PET-OMat-S (machine-learned potential) predicts that TiCoSi in P-62m has an E$_{f}$ of -0.8 eV/atom.
PET-OMAD-S (machine-learned potential) predicts that AlZrCN in P4/mmm ((001)-plane biaxial strain: -0.75%) has an atomic volume of 11 Å3/atom.
GFN1-xTB (tight binding) gives rutile (titanium(IV) oxide) an atomic volume of 9 Å3/atom. When it is measured, the volume is 10.39 Å³/atom (diffraction).
PBE gives Sr$_{2}$IrSnO$_{6}$ in P4/mmm a DOS near E$_{F}$ (about ±0.2 eV) of 0.405 states/eV per atom, an electron spin polarization in an energy window around E$_{F}$ of -5.87 % and a maximum local spin moment of 0.225 Bohr magnetons.